Simulation summary

[SevenNet-0 (machine-learned potential)] AgNiCu2 in Cm: volume = 13.1 Å³ per atom
[GGA-PBE] In₆PtGe₂O₉ in Fm3̄m: volume = 14.8 Å³ per atom [experimental value: volume 14.14 Å³/atom (293 K, diffraction)]
[GFN1-xTB (tight binding)] ZrTi₄N₅ in R3̄m, uniaxially strained by +2% along [0001]: volume = 9.4 Å³ per atom
[GGA-PBE] Pb₂HfTiO₆ in I4/m, (001)-plane biaxial strain: -1.6%: volume = 13.1 Å³ per atom